DFT-PBEsol predicts that the (11-20) surface of Cd3Zn2S2Te3 (space group R3m) (6.4 Å film) has an EA of 3.81 eV.
BEEF-vdW predicts that a (11$\bar{2}$0) surface slab of La$_2$Zr$_3$Zn$_2$ (slab thickness of about 8 Å, surface indexed in the ordered cell) has a calculated E$_g$ of 0.00 eV.
DFT-r2SCAN gives hexagonal MgSn$_5$ (space group P$\bar{6}$2m) a lattice constant a of 5.717 angstrom and a length of lattice vector c of 5.486 angstrom.
DFT (LDA) gives a neutral Mg vacancy (VMg) (site 1 of 2) in monoclinic Mg$_2$Cd$_3$ZnSe$_6$ (space group Cm) (36-atom simulation cell, with respect to the elemental phases) (remark: doubtful: it includes the strain energy of another functional's geometry) a formation energy E$_f$ of 5.08 eV.
HSEsol predicts that monoclinic ordered Cs$_{0.2}$K$_{0.8}$H(100) surface (space group C2/m) (11.7 Å thick) has an EA of 0.99 eV.
GLLB-SC gives Sn2PtS6 (space group C2/m) a m$_e$* of 0.48 m_0.
DFT-PBEsol gives the (0001) surface of Cs2ThI6 (space group P-3m1) (6.8 Å film) a calculated E$_g$ of 3.28 eV.
OFR2 predicts that a neutral Ga vacancy (VGa) (site 3 of 3) in monoclinic In$_3$Ga$_3$SeTe$_5$ (space group Cm) (36-atom simulation cell, with respect to the elemental phases) (remark: doubtful: it includes the strain energy of another functional's geometry) has a formation energy E$_f$ of 2.11 eV.
DD-r²SCANH predicts that triclinic BaCuP$_2$O$_7$ (space group P$\bar{1}$) has a calculated widest band gap in the vicinity of the Fermi level of 6.138 eV, a calculated energy of the lowest unoccupied state relative to the highest occupied state of 6.138 eV and a maximum spin magnetic moment on a single atom of 0.844 μB.
r²SCAN+SOC predicts that neutral interstitial H ($\mathrm{H_{i}}$) in rhombohedral ordered AlAs$_{0.5}$Sb$_{0.5}$ (space group R$\bar{3}$m) (28 atoms per supercell) has an electronic density of states near the Fermi level (within about 0.4 eV) of 0.313 states/eV per atom.
r²SCAN+D3(BJ)-ATM gives tetragonal VRh$_2$Ga(100) surface (space group I4/mmm) (7.8 Å thick) a net spin moment of 0.23 μ_B/atom.
DFT (LDA) gives rhombohedral Mg$_8$Ag$_6$Sn(11$\bar{2}$0) surface (space group R$\bar{3}$) (8.0 Å thick) a work function φ of 4.18 eV.
PBE0 gives a neutral Se-on-S antisite in Cd2Hg2SSe3 (space group R3m) (32-atom cell) a calculated widest band gap in the vicinity of the Fermi level of 1.125 eV and a calculated energy of the lowest unoccupied state relative to the highest occupied state of 1.125 eV.
rev-vdW-DF2 gives a sheet of As2SSe2 (space group R-3m) (1 layer) an ionization potential of 5.55 eV.
DFT (LDA) gives tetragonal Ti$_2$MoNi(110) surface (space group P4/mmm) (6.6 Å thick) a calculated E$_g$ of 0.00 eV.
In experiments on undoped Fe3Al2Si3 (P-1), the band gap is 0.18 eV (polycrystal, Arrhenius plot of resistivity). DD-PBE0 gives a Sn-on-Si substitution (SnSi) (6-fold site) in triclinic Fe$_3$Al$_2$Si$_3$ (space group P$\bar{1}$) (1/12 substitution) a calculated widest band gap in the vicinity of the Fermi level of 0.400 eV and a calculated energy of the lowest unoccupied state relative to the highest occupied state of 0.400 eV.
MS1 gives a neutral Bi vacancy (VBi) in orthorhombic SrGaBi (space group Pnma) (24-atom simulation cell, with respect to the elemental phases) (remark: doubtful: it includes the strain energy of another functional's geometry) a formation energy E$_f$ of 1.62 eV.
DFT-HSE06 gives a neutral Pd-on-Hf antisite in HfFe4Pd (space group F-43m) (24-atom cell, from the pure elements) (remark: doubtful: it includes the strain energy of another functional's geometry) a formation energy E$_f$ of 0.38 eV.
TASK predicts that trigonal CaAlSiH(11$\bar{2}$0) surface (space group P3m1) (10.3 Å thick) has an EA of 3.15 eV.
DFT-PBEsol gives monoclinic Ti$_2$Pt$_3$Zn(100) surface (space group C2/m) (12.3 Å thick) an E$_{surf}$ of 2.09 J m⁻².
DFT-HSE06 predicts that tetragonal TaNb$_2$Mo$_3$(110) surface (space group P4/mmm) (9.0 Å thick) has a work function φ of 4.55 eV.
DFT-r2SCAN gives a neutral Si antisite on the Cu site (SiCu) in tetragonal ZrNbCu$_2$Si$_4$ (space group P4mm) (32 atoms per supercell) an average outward movement of the atoms coordinating the defect site of 0.021 angstrom and a maximum change in position of a host atom of 0.121 angstrom.
DFT-r2SCAN gives a Pb-on-Ag substitution (PbAg) (5-fold site) in triclinic Ag$_2$Cr$_2$O$_7$ (space group P$\bar{1}$) (1/8 substitution) (remark: doubtful) a ΔE$_{sub}$ of -1.75 eV.
v2-sregTM predicts that B2 VTc has an electronic density of states near the Fermi level (within about 0.2 eV) of 0.373 states/eV per atom and a mean magnitude of the group velocity on the Fermi surface of 5.984 10⁵ m/s.